First-principles data

Compound & Space group & System & Theory & Electron affinity [eV] & experiment \\
\hline
1T-SnSe$_2$ & - & nanosheet, 4L & HSE06@PBE & 5.2 & SnSe2 (P-3m1): electron affinity 5.18 eV (n-type) \\
Li$_2$TaNbO$_6$ & R$\bar{3}$, #148 & (11$\bar{2}$0) face, 7.8 Å thin film & DFT (PBE) & 4.2 & - \\
InGaPSb & R3m, #160 & (11$\bar{2}$0) face, 8.6 Å thin film & PBE+D3(BJ) & 3.9 & - \\
kesterite Ag$_2$ZnSiSe$_4$ & - & (100) face, 9.0 Å thin film & optB88-vdW & 4.4 & - \\
SnGeS$_4$ & - & neutral vacancy on the germanium sublattice in a sheet, simulation box of 24 atoms & LAK & 5.4 & - \\
rhombohedral BN & - & nanosheet, 1L & HSE06@PBE & 1.0 & BN (cubic, F-43m): electron affinity -0.3 eV \\
bridgmanite (MgSiO$_3$) & Pnma, #62 & (001) face, 9.5 Å thin film & HSE06@PBE & 2.6 & - \\
HfSnO$_4$ & - & slab model of the (010) surface, ~7 Å thick ({100} of the parent tetragonal lattice) & DFT (PBEsol) & 5.5 & - \\
Ga$_2$AlAsSb$_2$ & Imm2, #44 & (100) face, 4.3 Å thin film & HSE06@PBE & 3.9 & - \\
ilmenite NaSbO$_3$ & R$\bar{3}$, #148 & (10$\bar{1}$1) face, 18.0 Å thin film & PBE0@PBE & 3.9 & - \\
β-Ga$_2$O$_3$ & - & (100) face, 18.2 Å thin film & HSE06@PBE & 4.7 & electron affinity 4 eV (single crystal, (100) face, photoemission spectroscopy) \\
MoSeTe & Pm, #6 & nanosheet, 1L & hybrid DFT (HSE06) & 3.5 & - \\